- Al₂B₂GaP₅ (Cm), +3% uniaxial strain along [010]: HSE06 hybrid DFT calculated lowest direct bandgap 1.442 eV, energy relative to the unstrained structure 8.141 meV atom⁻¹, stress along the uniaxial loading direction (positive for tension) 5.150 GPa
- MgSnP2 (I-42d): HSE06 hybrid DFT calculated lowest direct bandgap 2.131 eV
- MgGa2Se4 (Fd-3m), on the lattice of MgSc2Se4: HSE06 hybrid DFT calculated lowest direct bandgap 1.190 eV [experiment: unstrained MgGa2Se4 (defect chalcopyrite-like, tetragonal, I-4): band gap = 2.96 eV (powder, 300 K, UV-Vis-NIR diffuse reflectance)]
- AlAs₂B (P-4m2), +1.5% biaxial strain in the (001) plane, other dimensions held: RS-DDH calculated lowest direct bandgap 1.189 eV